1. MgGe2Te2 in P-3m1, No. 164: r2SCAN+rVV10 magnetization M 0.00 μB/atom
2. chalcopyrite BeGeN2: HSE06 calculated minimum direct band gap 4.53 eV, crystal density 4.99 g/cm³, formation energy with respect to competing phases 6 meV atom⁻¹; vs experiment: BeGeN2 (Pmc21): band gap 4.9 eV (powder, diffuse reflectance)
3. CuPt-type InGaP2, bands: hse06, direction: fastest, kelvin: 300, field: 20, length: 50, height: 0.35: ensemble Monte Carlo (on r2SCAN's valleys corrected by HSE06, with an input set by hand) (remark: with an input chosen by hand) electron peak velocity v_peak 2.03 10⁷ cm/s, electric field to reach 90% of the maximum electron drift velocity 9.2 kV/cm, electric field at peak electron drift velocity 13 kV/cm, electron drift velocity reduction from E_peak to 2E_peak 25 %, electron drift velocity vd at E = 20 kV/cm 1.78 10⁷ cm/s, ensemble-averaged electron energy at a field strength of 20 kV/cm 0.252 eV
4. Hf2Te3 in R-3, No. 148: r2SCAN+rVV10 Drude plasma frequency for E ∥ a 3.26 eV, plasma frequency ωp along b 3.26 eV, c-axis plasma energy ħω_p 0.78 eV, max. eigenvalue of the ωp tensor 3.26 eV
5. SrLaBiTe in P4/mmm: r2SCANh calculated VBM–CBM gap 0.48 eV
6. BeSiO3 in Cc, No. 9: r²SCAN ε∞ (r2SCAN) 2.56
7. CuCoO2 in P42/mmc, No. 131: r2SCAN+U crystal density 5.67 g/cm³, formation energy with respect to competing phases 63 meV atom⁻¹
8. Ta4C3SCl in R3m: r²SCAN ΔHf -0.88 eV per atom
9. LaAl2Si2 in P-3m1, No. 164: PBEsol magnetization M 0.00 μB/atom
10. Nb5TcGe4 in P4/m: r²SCAN cell volume per atom 16.3 Å³ per atom
11. Li8Cu8B9C30N9I16 in P2, No. 3: r2SCAN+rVV10 crystal density 3.83 g/cm³, formation energy with respect to competing phases 54 meV atom⁻¹, E_coh 5.58 eV per atom
12. La3AgIn2Se8 in Cmc21: r²SCAN modulus of rigidity (G) 26 GPa, Young modulus 68 GPa